Simulation summary

## rock-salt RbF (Fm-3m)
r2SCAN0 results
isotropic shear modulus: 14.6 GPa
Young's modulus (isotropic average): 37.8 GPa
Poisson's ratio of a randomly oriented polycrystal: 0.298
single-crystal elastic constant C11: 66.4 GPa
single-crystal elastic constant C12: 13.7 GPa
single-crystal elastic constant C13: 13.7 GPa
observed: shear modulus 12.7 GPa (single crystal, Voigt-Reuss-Hill average of single-crystal constants), Young's modulus 33.35 GPa (NaCl structure, polycrystal, 298 K, Voigt-Reuss-Hill average of single-crystal constants, from single-crystal elastic constants), Poisson's ratio 0.299 (rock salt, 295 K, Hill average of single-crystal constants, ultrasonic pulse), C11 55.2 GPa (NaCl type, single crystal, 298 K), C12 14 GPa (NaCl type, single crystal, 298 K)

## cobalt disulfide (Pa-3)
DFT-r2SCAN results
isotropic shear modulus: 65.1 GPa
Young's modulus (isotropic average): 164 GPa
Poisson's ratio of a randomly oriented polycrystal: 0.263
single-crystal elastic constant C11: 182 GPa
single-crystal elastic constant C12: 82.4 GPa
single-crystal elastic constant C13: 82.4 GPa

## ZnAl2O4 spinel (Fd-3m)
HSE06+D3 results
isotropic shear modulus: 112 GPa
Young's modulus (isotropic average): 287 GPa
Poisson's ratio of a randomly oriented polycrystal: 0.283
single-crystal elastic constant C11: 315 GPa
single-crystal elastic constant C12: 174 GPa
single-crystal elastic constant C13: 174 GPa
observed: shear modulus 95.1 GPa (gahnite, Voigt-Reuss-Hill average, Brillouin scattering), Young's modulus 230 GPa (ceramic), C11 295 GPa (spinel, single crystal, 298 K, Brillouin scattering), C12 163 GPa (spinel, single crystal, 298 K, Brillouin scattering)

## brucite Mg(OH)2 (P-3m1)
vdW-DF3-opt2 results
isotropic shear modulus: 41.2 GPa
Young's modulus (isotropic average): 98.7 GPa
Poisson's ratio of a randomly oriented polycrystal: 0.197
single-crystal elastic constant C11: 163 GPa
single-crystal elastic constant C12: 46.0 GPa
single-crystal elastic constant C13: 13.9 GPa
observed: shear modulus 35.8 GPa (Brillouin elastic constants), C11 156.7 GPa (brucite, trigonal, single crystal, 300 K, Brillouin scattering), C12 44.4 GPa (brucite (CdI2-type, trigonal), single crystal, 300 K, Brillouin spectroscopy), C13 12 GPa (brucite, trigonal, single crystal, 300 K, Brillouin scattering)

## Nb2CAs MAX phase (P63/mmc)
vdW-DF2 results
isotropic shear modulus: 99.7 GPa
Young's modulus (isotropic average): 249 GPa
Poisson's ratio of a randomly oriented polycrystal: 0.251
single-crystal elastic constant C11: 273 GPa
single-crystal elastic constant C12: 97.9 GPa
single-crystal elastic constant C13: 117 GPa

## lead hafnate (Pbam)
MS2 results
isotropic shear modulus: 77.5 GPa
Young's modulus (isotropic average): 196 GPa
Poisson's ratio of a randomly oriented polycrystal: 0.265
single-crystal elastic constant C11: 205 GPa
single-crystal elastic constant C12: 100 GPa
single-crystal elastic constant C13: 62.8 GPa

## ruthenium
B3LYP results
isotropic shear modulus: 200 GPa
Young's modulus (isotropic average): 497 GPa
Poisson's ratio of a randomly oriented polycrystal: 0.241
single-crystal elastic constant C11: 575 GPa
single-crystal elastic constant C12: 181 GPa
single-crystal elastic constant C13: 180 GPa
observed: shear modulus 171 GPa (hcp, 298 K, approximate), Young's modulus 422 GPa (hcp), Poisson's ratio 0.25 (hcp, 298 K, annealed), C11 562.6 GPa (hcp), C12 187.8 GPa (hcp, single crystal, 298 K), C13 168.2 GPa (hcp)

## YbAs (Fm-3m)
DFT (LDA) results
isotropic shear modulus: 36.8 GPa
Young's modulus (isotropic average): 94.3 GPa
Poisson's ratio of a randomly oriented polycrystal: 0.280
single-crystal elastic constant C11: 185 GPa
single-crystal elastic constant C12: 14.5 GPa
single-crystal elastic constant C13: 14.5 GPa
observed: C11 250.5 GPa (NaCl structure, single crystal, Brillouin scattering), C12 147.8 GPa (NaCl structure, single crystal, Brillouin scattering)

## O'3-sodium nickel oxide (C2/m)
DFT (LDA) results
isotropic shear modulus: 75.1 GPa
Young's modulus (isotropic average): 191 GPa
Poisson's ratio of a randomly oriented polycrystal: 0.272
single-crystal elastic constant C11: 204 GPa
single-crystal elastic constant C12: 108 GPa
single-crystal elastic constant C13: 77.1 GPa

## LiI (Fm-3m)
SCAN results
isotropic shear modulus: 13.5 GPa
Young's modulus (isotropic average): 33.7 GPa
Poisson's ratio of a randomly oriented polycrystal: 0.246
single-crystal elastic constant C11: 38.2 GPa
single-crystal elastic constant C12: 14.0 GPa
single-crystal elastic constant C13: 14.0 GPa
observed: shear modulus 10.89 GPa (NaCl structure, polycrystal, 298 K, Voigt-Reuss-Hill average of single-crystal constants, from single-crystal elastic constants), Young's modulus 27.45 GPa (NaCl structure, polycrystal, 298 K, Voigt-Reuss-Hill average of single-crystal constants, from single-crystal elastic constants), Poisson's ratio 0.262 (NaCl structure, polycrystal, 298 K, Voigt-Reuss-Hill average of single-crystal constants, from single-crystal elastic constants), C11 29.22 GPa (295 K, adiabatic constant), C12 14 GPa (300 K)

## half-Heusler titanium cobalt antimonide (F-43m)
RPBE results
isotropic shear modulus: 72.7 GPa
Young's modulus (isotropic average): 184 GPa
Poisson's ratio of a randomly oriented polycrystal: 0.268
single-crystal elastic constant C11: 245 GPa
single-crystal elastic constant C12: 76.0 GPa
single-crystal elastic constant C13: 76.0 GPa
observed: Young's modulus 196 GPa (sound velocities)

## rock-salt PbSe (Fm-3m)
PBE0 results
isotropic shear modulus: 30.3 GPa
Young's modulus (isotropic average): 76.2 GPa
Poisson's ratio of a randomly oriented polycrystal: 0.257
single-crystal elastic constant C11: 129 GPa
single-crystal elastic constant C12: 13.7 GPa
single-crystal elastic constant C13: 13.7 GPa
observed: shear modulus 25.3 GPa (rock salt, ultrasonic sound velocity), Young's modulus 64.3 GPa (polycrystal, resonant ultrasound spectroscopy), Poisson's ratio 0.27 (polycrystal), C11 123.7 GPa (rock salt, 298 K), C12 19.3 GPa (rock salt, 298 K)

## molybdenum borocarbide (Cmcm)
rev-vdW-DF2 results
isotropic shear modulus: 189 GPa
Young's modulus (isotropic average): 474 GPa
Poisson's ratio of a randomly oriented polycrystal: 0.257
single-crystal elastic constant C11: 537 GPa
single-crystal elastic constant C12: 210 GPa
single-crystal elastic constant C13: 223 GPa
observed: Young's modulus 460 GPa (orthorhombic)

## tetragonal germania
r2SCAN+D3 results
isotropic shear modulus: 151 GPa
Young's modulus (isotropic average): 378 GPa
Poisson's ratio of a randomly oriented polycrystal: 0.256
single-crystal elastic constant C11: 335 GPa
single-crystal elastic constant C12: 195 GPa
single-crystal elastic constant C13: 182 GPa
observed: shear modulus 150 GPa (tetragonal, isotropic average), Young's modulus 378 GPa (tetragonal), Poisson's ratio 0.26 (tetragonal, isotropic average), C11 337.2 GPa (rutile structure, 298 K), C12 188.2 GPa (rutile structure, 298 K), C13 187.4 GPa (single crystal, ultrasonics)

## SrGeO3 (Pm-3m)
BLYP results
isotropic shear modulus: 105 GPa
Young's modulus (isotropic average): 253 GPa
Poisson's ratio of a randomly oriented polycrystal: 0.201
single-crystal elastic constant C11: 243 GPa
single-crystal elastic constant C12: 90.0 GPa
single-crystal elastic constant C13: 90.0 GPa

## perovskite YTiO$_3$ (Pnma)
r2SCANh results
isotropic shear modulus: 80.0 GPa
Young's modulus (isotropic average): 211 GPa
Poisson's ratio of a randomly oriented polycrystal: 0.320
single-crystal elastic constant C11: 319 GPa
single-crystal elastic constant C12: 163 GPa
single-crystal elastic constant C13: 166 GPa